DFT results

| Crystal | Space group | System | Method | Calculated band gap [eV] | lab value |
|---|---|---|---|---|---|
| CrRu2 | C2/m | (100) facet, 13.9 Å thick film | HSEsol | 0.00 | - |
| Cu4Bi4Hf2O8SeS3 | Amm2 | - | HSE06 | 1.39 | - |
| Ag4CuIn | Amm2 | - | MS-PBEl | 0.00 | - |
| NiGe4 | P4/nbm | (001) facet, 10.4 Å thick film | HSE06 | 0.00 | - |
| BaNiGe2 | R-3m | - | v2-sregTM | 0.00 | - |
| PdAgSn2 | - | (11-20) thin film, thickness ~10 Å, Ga replacing the outermost Sn atoms | HSE06 | 0.00 | - |
| SrRhZn | - | (100) film, about 9 Å thick (on the ordered crystal's own axes), with Ru for the outermost Rh | PBEsol | 0.00 | - |
| LaZnAs2 | - | (100) thin film, roughly 8 angstroms thick, using the ordered phase's crystallographic axes, outermost zinc atoms replaced by silver | vdW-DF-cx | 0.00 | - |
| TiTaMoAl | P4mm | (110) facet, 6.9 Å thick film | r2SCAN | 0.00 | - |
| VW2Si6 | C222 | (001) facet, 12.9 Å thick film | HISS | 0.00 | - |
| InGaSSe | Pmn21 | (100) surface, 7.7 Å film | PBEsol | 1.14 | - |
| CaCdPH | P63mc | (11-20) facet, 8.4 Å thick film | r²SCAN+D3(BJ)-ATM | 1.88 | - |
| Ti4In | Immm | (010) facet, 5.8 Å thick film | LDA | 0.00 | - |
| CSn3 | Pmmn | - | OFR2 | 0.00 | - |
| Nb4Ni3Pt | Fmm2 | - | r2SCAN | 0.00 | - |
| VSe2 | P-6m2 | - | SCAN+rVV10 | 0.21 | - |
| WCoGe | Pnma | - | r²SCAN+rVV10 | 0.00 | - |
| Cd4HgSSe4 | Imm2 | (100) facet, 4.3 Å thick film | r2SCAN | 1.91 | - |
| LaBS3 | P21/m | (100) facet, 5.0 Å thick film | PBEsol | 1.77 | bulk LaBS3 (Pna21): band gap 2.9 eV (powder, diffuse reflectance) |
| Ag2V3S6Te | P-62m | (10-10) facet, 9.4 Å thick film | HSE06 | 0.00 | - |
| CaCoSi | P4/nmm | - | r²SCAN+rVV10 | 0.00 | - |
| HfCoSi2 | Cmcm | (001) facet, 7.8 Å thick film | PBEsol | 0.00 | - |
| V4Ni3 | P6/mmm | - | HISS+SOC | 0.00 | - |
| BaCaZnIn | F-43m | (110) facet, 8.3 Å thick film | r2SCAN | 0.00 | - |